First-principles data

Task: estimate the DFT-HSE06 result for the point defect H_i (q = 0) in RhNiCu6 [P4/mmm] (calculated in a cell of 32 atoms).
Answer: density of electronic states g(E) within roughly 0.4 eV on either side of the Fermi level 0.366 states/eV per atom

Q: What does DFT-HSE06 give for the point defect C_N (q = 0) (site 5 of 5) in Ti5NbCN5 [P3m1] (calculated in a cell of 48 atoms)?
A: The density of electronic states g(E) within roughly 0.4 eV on either side of the Fermi level is 0.280 states/eV per atom.

Q: What does DFT-r2SCAN give for vanadium substituting for Ti in TiNb2Ga4 [I4/mmm] (on 1 of 4 sublattice sites)?
A: The density of electronic states g(E) within roughly 0.4 eV on either side of the Fermi level is 0.404 states/eV per atom, the electron spin polarization in an energy window around E_F is 7.07 %, the total magnetic moment per cell is 1.436 Bohr magnetons and the largest local magnetic moment (spin contribution) is 2.393 Bohr magnetons.

Task: estimate the DFT-HSE06 result for the point defect N_i (q = 0) in Nb2MoCrN4 [C2/m] (calculated in a cell of 32 atoms).
Answer: density of electronic states g(E) within roughly 0.4 eV on either side of the Fermi level 0.094 states/eV per atom, electron spin polarization in an energy window around E_F -4.47 %, total magnetic moment per cell 0.160 Bohr magnetons and largest local magnetic moment (spin contribution) 2.481 Bohr magnetons

Task: estimate the r2SCAN+SOC result for the point defect La_Ba (site 1 of 3) in Ba6Ga2O [P21/c] (on 1 of 24 sublattice sites).
Answer: density of electronic states g(E) within roughly 0.4 eV on either side of the Fermi level 0.855 states/eV per atom

Task: estimate the DFT-r2SCAN result for the point defect Vac_Np (q = 0) in NpSi2 [C2/c] (calculated in a cell of 24 atoms).
Answer: density of electronic states g(E) within roughly 0.4 eV on either side of the Fermi level 0.640 states/eV per atom, electron spin polarization in an energy window around E_F 0.96 %, total magnetic moment per cell 3.668 Bohr magnetons and largest local magnetic moment (spin contribution) 3.698 Bohr magnetons

Task: estimate the DFT-PBEsol result for Zr13Re2Te12 [I4] (intermediate pair).
Answer: density of electronic states g(E) within roughly 0.4 eV on either side of the Fermi level 0.563 states/eV per atom and pair interaction energy (negative = attractive) 0.004 eV

Task: estimate the DFT-r2SCAN result for Mn2Co8Al3In3 [Pm].
Answer: density of electronic states g(E) within roughly 0.4 eV on either side of the Fermi level 0.758 states/eV per atom, electron spin polarization in an energy window around E_F -20.62 %, largest local magnetic moment (spin contribution) 3.451 Bohr magnetons and ΔH_mix relative to MnCo4In3 (R-3m) and MnCo4Al3 (R-3m) 49.94 meV/atom

Task: estimate the MS1 result for Nb3MoRu [C2/c].
Answer: density of electronic states g(E) within roughly 0.4 eV on either side of the Fermi level 0.488 states/eV per atom

Q: What does DFT-HSE06 give for the point defect Sn_V in Ti3VC2N2 [P4/mmm] (on 1 of 4 sublattice sites)?
A: The density of electronic states g(E) within roughly 0.4 eV on either side of the Fermi level is 0.306 states/eV per atom.

Q: What does DFT-HSE06 give for the point defect Ga_Al in Pt2CuAl [I4/mmm] (on 1 of 8 sublattice sites)?
A: The density of electronic states g(E) within roughly 0.4 eV on either side of the Fermi level is 0.196 states/eV per atom.

Q: What does HISS give for the point defect Mg_In in MnAu5In [P4/mmm] (on 1 of 4 sublattice sites)?
A: The density of electronic states g(E) within roughly 0.4 eV on either side of the Fermi level is 0.269 states/eV per atom, the electron spin polarization in an energy window around E_F is -4.31 %, the total magnetic moment per cell is 19.28 Bohr magnetons and the largest local magnetic moment (spin contribution) is 4.664 Bohr magnetons.

Q: What does DFT-PBEsol give for Mg4CoRh3Si2 [Amm2]?
A: The density of electronic states g(E) within roughly 0.4 eV on either side of the Fermi level is 0.457 states/eV per atom and the ΔH_mix relative to Mg2Co2Si (P4/mbm) and Mg2Rh2Si (P4/mbm) is 7.216 meV/atom.

Task: estimate the DFT-HSE06 result for MnGa4 [R-3m].
Answer: density of electronic states g(E) within roughly 0.4 eV on either side of the Fermi level 0.200 states/eV per atom and largest local magnetic moment (spin contribution) 2.625 Bohr magnetons
In experiments on MnGa4 (cubic PtHg4 type, Im-3m), the ordered moment is 0.8 μB (for Mn, 1.5 K, neutron powder diffraction).

Q: What does DFT-HSE06 give for Ag3SnSe4 [Fmm2]?
A: The density of electronic states g(E) within roughly 0.4 eV on either side of the Fermi level is 0.493 states/eV per atom.

Task: estimate the HSEsol result for the point defect Vac_Ru (q = 0) (site 1 of 3) in La2Ru3CoGa4 [P-4m2] (calculated in a cell of 30 atoms).
Answer: density of electronic states g(E) within roughly 0.4 eV on either side of the Fermi level 0.457 states/eV per atom

Q: What does DFT-r2SCAN give for vanadium substituting for W in NbW2MoCo8 [P-4m2] (on 1 of 4 sublattice sites)?
A: The density of electronic states g(E) within roughly 0.4 eV on either side of the Fermi level is 1.055 states/eV per atom, the electron spin polarization in an energy window around E_F is -19.76 %, the total magnetic moment per cell is 31.42 Bohr magnetons and the largest local magnetic moment (spin contribution) is 1.853 Bohr magnetons.

Task: estimate the DFT-PBEsol result for a neutral Cu vacancy in Ag2CuSn [P4/mmm] (32-atom cell).
Answer: density of electronic states g(E) within roughly 0.4 eV on either side of the Fermi level 0.309 states/eV per atom

Q: What does DFT-r2SCAN give for the point defect Vac_Al (q = 0) in Hf2PtAl2 [P4/mbm] (calculated in a cell of 40 atoms)?
A: The density of electronic states g(E) within roughly 0.4 eV on either side of the Fermi level is 0.439 states/eV per atom.

Q: What does DFT-r2SCAN give for Zn substituting for Pt in Mg5YPt [Cmcm] (1 in 6)?
A: The density of electronic states g(E) within roughly 0.4 eV on either side of the Fermi level is 0.459 states/eV per atom.

Q: What does DFT-HSE06 give for A15 Ta3Sn?
A: The density of electronic states g(E) within roughly 0.4 eV on either side of the Fermi level is 0.770 states/eV per atom.

Q: What does DFT-r2SCAN give for the point defect As_S (site 4 of 4) in Pt5S4Se3Te3 [P1] (on 1 of 8 sublattice sites)?
A: The density of electronic states g(E) within roughly 0.4 eV on either side of the Fermi level is 0.209 states/eV per atom.

Task: estimate the DFT-PBEsol result for the point defect Ca_Sr in Sr2Mg4SnGe3 [C222] (on 1 of 6 sublattice sites) (remark: doubtful).
Answer: density of electronic states g(E) within roughly 0.4 eV on either side of the Fermi level 0.184 states/eV per atom

Task: estimate the DFT-PBEsol result for Ti substituting for Pt in Pt2Al3 [P-3m1] (1 in 18).
Answer: density of electronic states g(E) within roughly 0.4 eV on either side of the Fermi level 0.292 states/eV per atom

Q: What does DFT-PBEsol give for the point defect Rh_Ga (q = 0) (8-fold site) in CrRh4Ga3 [R-3m] (calculated in a cell of 32 atoms)?
A: The density of electronic states g(E) within roughly 0.4 eV on either side of the Fermi level is 0.721 states/eV per atom, the electron spin polarization in an energy window around E_F is 44.44 %, the total magnetic moment per cell is 12.24 Bohr magnetons and the largest local magnetic moment (spin contribution) is 2.681 Bohr magnetons.

Q: What does DFT (LDA) give for the point defect Na_Ba (12-fold site) in Ba3Ti4O9 [R-3m] (on 1 of 6 sublattice sites)?
A: The density of electronic states g(E) within roughly 0.4 eV on either side of the Fermi level is 0.523 states/eV per atom, the total magnetic moment per cell is 0.012 Bohr magnetons and the largest local magnetic moment (spin contribution) is 0.002 Bohr magnetons.

Task: estimate the vdW-DF-C09 result for the point defect S_O (next to 4 Y) in Y6TaO12 [R-3] (x_S = 8.33%).
Answer: density of electronic states g(E) within roughly 0.4 eV on either side of the Fermi level 0.179 states/eV per atom

Task: estimate the r2SCAN+D3(BJ) result for ZrTiSi4 [Pmma].
Answer: density of electronic states g(E) within roughly 0.4 eV on either side of the Fermi level 0.259 states/eV per atom

Q: What does DFT-r2SCAN give for YZnFeO6 [P312] (remark: doubtful)?
A: The density of electronic states g(E) within roughly 0.4 eV on either side of the Fermi level is 0.720 states/eV per atom, the electron spin polarization in an energy window around E_F is -2.19 % and the ΔH_mix relative to YZn2O6 (P-31m) and YFe2O6 (P-31m) is -73.69 meV/atom.

Task: estimate the DFT (LDA) result for the point defect In_Al in Ag5Al2 [P-1] (on 1 of 8 sublattice sites).
Answer: density of electronic states g(E) within roughly 0.4 eV on either side of the Fermi level 0.281 states/eV per atom

Q: What does N12 give for P substituting for Sb in Au3Sb2 [Ibam] (12.5% P)?
A: The density of electronic states g(E) within roughly 0.4 eV on either side of the Fermi level is 0.414 states/eV per atom.

Q: What does DFT-PBEsol give for the point defect Fe_Co in HfCo2 [Fd-3m] (on 1 of 16 sublattice sites)?
A: The density of electronic states g(E) within roughly 0.4 eV on either side of the Fermi level is 1.283 states/eV per atom, the electron spin polarization in an energy window around E_F is -9.80 %, the total magnetic moment per cell is 3.88 Bohr magnetons and the largest local magnetic moment (spin contribution) is 1.400 Bohr magnetons.